SrAlH5 (Pbcm): theory against experiment

Volume
- lab: 10.49 Å³/atom (diffraction)
- calculated, DFT-r2SCAN: 10.37 Å³/atom